Computed values

Fe6TeSe5 in R32 was studied in DFT-r2SCAN, where its maximum site-projected spin moment equals 3.150 Bohr magnetons.

tetragonal TiMnCu2S4 in I-42m, No. 121 was studied in DFT-PBEsol (remark: not the ground state), where its maximum site-projected spin moment equals 3.986 Bohr magnetons.

Within DFT-r2SCAN, trigonal Mn2K2Ge2O7 in P-31m, No. 162 is found to have a maximum site-projected spin moment of 4.540 Bohr magnetons.

Within PBE+U, monoclinic AlFeEu2F9 in P21, No. 4 is found to have a maximum site-projected spin moment of 6.740 Bohr magnetons.

orthorhombic MnCuAsO4 in Pnma, No. 62 was studied in DFT-r2SCAN, where its maximum site-projected spin moment equals 4.550 Bohr magnetons.

Eu3Y2Bi3 in P63/mcm was studied in PBE+U, where its maximum site-projected spin moment equals 6.830 Bohr magnetons.

Within DFT-PBE, spinel cadmium chromium selenide is found to have a maximum site-projected spin moment of 2.885 Bohr magnetons.

Within PBE+U, orthorhombic FeBaF5 in P212121, No. 19 is found to have a maximum site-projected spin moment of 4.410 Bohr magnetons.

Within PBE+U, rhombohedral Pt7Eu3C2 in R-3m, No. 166 is found to have a maximum site-projected spin moment of 6.740 Bohr magnetons.

Within DFT (LDA), monoclinic AsMnSe3 in C2/m, No. 12 is found to have a maximum site-projected spin moment of 2.514 Bohr magnetons.

monoclinic copper diselenite in C2/c, No. 15 ((010) biaxial strain, ε = +1.5%) was studied in PBE0 (remark: not the ground state), where its maximum site-projected spin moment equals 0.733 Bohr magnetons. When CuSe2O5 (C2/c) is measured, the ordered moment is 0.52 μB (for Cu, at 6 K, by neutron diffraction, on a single crystal).

Within PBE+U, monoclinic Nb2Fe2MnO8 in C2/c, No. 15 is found to have a maximum site-projected spin moment of 4.610 Bohr magnetons.

Within PBE+U, Cs3YV2O8 in P-3m1 is found to have a maximum site-projected spin moment of 0.000 Bohr magnetons.

Within DFT-PBE, tetragonal Pt3FePd4 in I4/mmm, No. 139 is found to have a maximum site-projected spin moment of 3.309 Bohr magnetons.

Within DFT-PBE, tetragonal Ir2EuGe2 in I4/mmm, No. 139 is found to have a maximum site-projected spin moment of 6.487 Bohr magnetons.

Within DFT-PBE, a 2D form of Bi2MnTe4 is found to have a maximum site-projected spin moment of 4.063 Bohr magnetons.

Within PW91, Cr2TeO6 in P42/mnm (remark: not the ground state) is found to have a maximum site-projected spin moment of 2.595 Bohr magnetons. Measurements on Cr2TeO6 (P42/mnm) find an ordered moment of 2.45 μB (for Cr, 4.2 K).

Within PBE+U, orthorhombic TaCrTlO6 in Ima2, No. 46 is found to have a maximum site-projected spin moment of 0.000 Bohr magnetons.

rhombohedral CrInO3 in R3c, No. 161 ((10-10) biaxial strain, ε = +2%) was studied in DFT-PBE, where its maximum site-projected spin moment equals 2.431 Bohr magnetons, its ΔE vs. the undeformed cell equals 6.687 meV atom⁻¹ and its average in-plane stress (tensile positive) equals 5.144 GPa. When CrInO3 (Pnma) is measured, the ordered moment is 2.5 μB (for Cr, at 1.5 K, by neutron diffraction, on a polycrystal).

Within PBE+U, tetragonal Ni2Rb2CsF7 in I4/mmm, No. 139 is found to have a maximum site-projected spin moment of 1.830 Bohr magnetons.

Within DFT-PBE, monoclinic copper cobalt tin selenide in C2, No. 5 is found to have a maximum site-projected spin moment of 2.043 Bohr magnetons.

Within DFT-PBE, hexagonal Al9Co3Si in P63/mmc, No. 194 is found to have a maximum site-projected spin moment of 0.000 Bohr magnetons.

Within DFT-PBE, Mn2ZrTiO6 in R3 (-1.5% biaxial strain in the (0001) plane) is found to have a maximum site-projected spin moment of 4.649 Bohr magnetons.

Within TPSS, PbRuO4 in Cmmm (at 12 GPa) is found to have a maximum site-projected spin moment of 1.357 Bohr magnetons.